First-principles data

Formula	Space group	System	Functional	Remark	Highest optical phonon frequency at Γ [cm⁻¹]	measured
Ba4Bi2O	No. 107	-	r2SCAN	without LO-TO splitting	223	-
zinc orthovanadate (Zn3V2O8)	No. 2	10 GPa	MACE-MPA-0 (machine-learned potential)	without LO-TO splitting	846	-
tetragonal BaO2	I4/mmm	-1.5% biaxial strain in the (110) plane	PBEsol	without LO-TO splitting	931	unstrained BaO2 (I4/mmm): highest zone-centre phonon = 843 cm⁻¹ (powder, Raman)
Al5P3Sb2	No. 160	-1.5% isotropic strain within the (10-10) plane	PBEsol	without LO-TO splitting	441	-
MgZn4SeTe4	No. 44	at the lattice parameters of CdZn4SeTe4	r2SCAN	without LO-TO splitting	268	-
CdHgZn2Se4	Cm	+1% uniaxial strain along [100]	r2SCAN	without LO-TO splitting	207	-
Al3BAs3Sb	No. 156	at the lattice parameters of Al3BP3Sb	HSE06	without LO-TO splitting	621	-
α-SrSiO3	C2/c	+1.6% biaxial strain in the (100) plane, other dimensions held	r2SCAN	without LO-TO splitting	1129	-
gamma-TiAl	P4/mmm	-	EAM (force field)	without LO-TO splitting	411	-
LaPtC2	No. 38	-	PET-OMat-S (machine-learned potential)	without LO-TO splitting	1324	-
TaMoSe2Te2	No. 156	-0.8% isotropic strain within the (0001) plane	rVV10	without LO-TO splitting	294	-
Co2IrZn	P4/mmm	-	r2SCAN	without LO-TO splitting	253	-